Ba3SnS4 (Pmm2), at 4 GPa by PBEsol+D3(BJ) → cell volume per atom 25.6 Å³/atom
intermetallic Fe₃Cd (Cmmm) by hybrid DFT (HSE06) (remark: doubtful: a reported test of magnetic order or of stability may not show what is said of it) → largest local spin magnetic moment μ_spin 3.196 μ_B
intermetallic TiW (P2₁/m) by DFT (r2SCAN) → calculated bandgap 0.00 eV
cobalt platinum nitride (Co₃PtN) (Pm3̄m), biaxial ε_∥ = +1%, (001) plane by DFT (PBEsol) → average DOS within approximately ±0.2 eV of the Fermi level 1.031 states/eV per atom, DOS spin polarization near E_F -65.79 %, largest local spin magnetic moment μ_spin 1.514 μ_B, energy difference ΔE with respect to the unstrained lattice 3.240 meV/atom, mean in-plane normal stress in the tension-positive convention 4.764 GPa
wolframite-type MoZnO₄ by DFT (PBEsol) → calculated bandgap 2.16 eV [measured: optical gap = 3.17 eV (at an unstated temperature, by optical absorption, on a powder of microcrystals)]
sodium aluminum selenide (NaAlSe₂) (C2/c), biaxial ε_∥ = -0.8%, (001) plane by PET-OMat-S+D3(BJ) (machine-learned potential) (remark: doubtful: it relaxed to a cell whose proportions differ from the given one's by over 8%) → cell volume per atom 22.8 Å³/atom
sodium palladium platinum selenide (Na₄PdPtSe₄) (Cm) by GAM → m_e* 0.66 m_e
intermetallic Mg₄NiZn₃ (P4/mmm) by DFT (PBEsol) → average DOS within approximately ±0.2 eV of the Fermi level 0.349 states/eV per atom
MgCaSrAsSb (Cmc2₁) by PET-OMAD-S (machine-learned potential) → cell volume per atom 28.7 Å³/atom
scheelite WCaO₄, under uniaxial strain of +3% in the [001] direction by OFR2 → cell volume per atom 13.0 Å³/atom [measured: unstrained WCaO4 (I41/a): volume = 13.03 Å³/atom (diffraction)]
intermetallic ZrW₂Mo₅ (I4/mmm) by EAM (force field) → elastic stiffness c44 114.6 GPa, Voigt-Reuss-Hill Poisson ratio ν_VRH 0.307, isotropic aggregate V_P 5.872 km s⁻¹, speed of sound (shear waves, polycrystal) 3.101 km s⁻¹, Θ_D (elastic) 406.9 K
V₄N₂PAs (P6̄m2) by hybrid DFT (HSE06) → cell volume per atom 11.0 Å³/atom
Pb₂GeSiTe₈ (C2/m) by DFT (PBEsol) (remark: without LO-TO splitting) → maximum zone-center phonon frequency (no LO-TO splitting) 257 cm-1
magnesium mercury zinc sulfide (Mg₂Hg₂ZnS₅) (R3m), biaxial ε_∥ = -0.75%, (112̄0) plane by hybrid DFT (HSE06) → calculated bandgap 1.49 eV
LiO8 (Cm) by DFT (r2SCAN) → average DOS within approximately ±0.2 eV of the Fermi level 0.276 states/eV per atom
intermetallic V₅Fe (P4/mmm) by hybrid DFT (HSE06) → min. optical phonon freq. at Γ (imag. as negative) 103.7 cm-1